Crystal; Space group; System; Method; Remark; Calculated Eg [eV]; measured
trigonal WSSe; P-3m1, No. 164; -; PBE0@PBE; -; 1.82; WSSe (P3m1): optical gap 1.89 eV (film, 1 layer, 4 K, reflectance contrast and photoluminescence)
monoclinic NbTa3P4; Pm, No. 6; -1.2% [100] uniaxial strain; DFT-PBEsol; -; 0.00; -
WMoS3Te; P3m1; +3% biaxial strain in the (0001) plane, other dimensions held; DFT-HSE06; doubtful: the step to a band edge, which was taken from another method's bands, may not hold here; 0.00; -
monoclinic CdZn3O4; Cm, No. 8; -; DFT (LDA); -; 0.27; CdZn3O4 (alloy, P63mc): band gap 2.46 eV (film, near-band-edge luminescence)
hexagonal lanthanum oxysulfide; -; -; GW (G0W0@PBE); -; 4.99; -
rhombohedral HfTi4N5; R-3m, No. 166; -0.75% [11-20] uniaxial strain; DFT-PBE; -; 0.00; -
rhombohedral Sn3NiTe4; R3m, No. 160; constrained to the Pt3NiTe4 lattice; rev-vdW-DF2; -; 0.00; -
WMoO4; P-6m2; -; GW (G0W0@PBEsol); -; 1.25; -
Ti4TeS3; P-6m2; +1.5% shear strain between [1-100] and [11-20]; DFT-r2SCAN; -; 0.00; -
orthorhombic PtTiMo2Te8; Pmm2, No. 25; -; DFT-r2SCAN; -; 0.00; -
wurtzite gallium(III) phosphide; P6_3mc, No. 186; -; DFT-PBEsol; -; 1.28; GaP (P63mc): band gap 2.19 eV (nanostructure, film, 10 K, photoluminescence excitation)
AlH3; Pnnm; -; DFT-PBE; -; 3.17; AlH3 (R-3c): optical gap 3.72 eV (powder, UV-vis diffuse reflectance absorption edge)
In2Ga3P3As2; Cm; -; DFT (LDA); -; 0.28; -
orthorhombic TiVO4; Cmmm, No. 65; under biaxial strain of +1% in the (001) plane; DFT-PBE; -; 0.00; -
orthorhombic Nb2CN; Imma, No. 74; -; DFT-r2SCAN; -; 0.00; -
hexagonal InBN2; P-6m2, No. 187; -; PBE0; -; 0.00; -
wurtzite gallium(III) nitride; -; -; DFT-PBEsol; -; 2.05; band gap 3.5 eV (wurtzite, 300 K)
monoclinic Rb4Sb3Br3; Cm, No. 8; -; SCAN; -; 0.00; -
PbSnO3; P4mm; on the lattice of PbTiO3; DFT (LDA); -; 2.32; unstrained PbSnO3 (Fd-3m): band gap 2.8 eV (powder, UV-vis diffuse reflectance)
In2BiSbTe4; C2/m; -; DFT-HSE06; doubtful: the step to a band edge, which was taken from another method's bands, may not hold here; 0.00; -
cubic barium disilicide; -; -; DFT-PBE; -; 0.00; BaSi2 (phase not stated): band gap 1.3 eV (indirect, approximate)
orthorhombic FeNiB; Fmmm, No. 69; -3% biaxial (010) strain at constant perpendicular cell length; WC; -; 0.00; -
monoclinic Al4Se3Te3; P2/m, No. 10; under biaxial strain of +1% in the (001) plane; PBE+D3(BJ); -; 0.00; -
gamma-GaSe; R3m; +1.5% biaxial strain in the (0001) plane; HSE06@PBE; doubtful: the step to a band edge, which was taken from another method's bands, may not hold here; 0.92; unstrained GaSe (R3m): band gap 2.0 eV
zinc-blende InP; F-43m; -3% biaxial strain in the (001) plane; DFT (LDA); -; 0.26; unstrained InP (zincblende, F-43m): band gap 1.42 eV (direct)
trigonal Bi2O3 (bismuth(III) oxide); P-3m1, No. 164; -; MS2; -; 1.05; Bi2O3 (phase not stated): band gap 2.8 eV (300 K, direct)
FePdPt2; Pmmm; +1.5% shear strain between [010] and [100]; DFT-PBEsol; -; 0.00; -
Ga4TeSeS2; P3m1; -; DFT (LDA); -; 0.20; -
monoclinic BiSbSe2I2; P2_1/m, No. 11; -; DFT-PBE; -; 1.25; -
tetragonal CuO (copper(II) oxide); P4_2/mmc, No. 131; +2.4% [001] uniaxial strain; LAK; -; 0.00; -
HfSiO4; Cmmm; -; DFT-r2SCAN; -; 2.45; HfSiO4 (amorphous): band gap 6.0 eV
orthorhombic BAlAsSb; Pmm2, No. 25; -; DFT (LDA); -; 0.00; -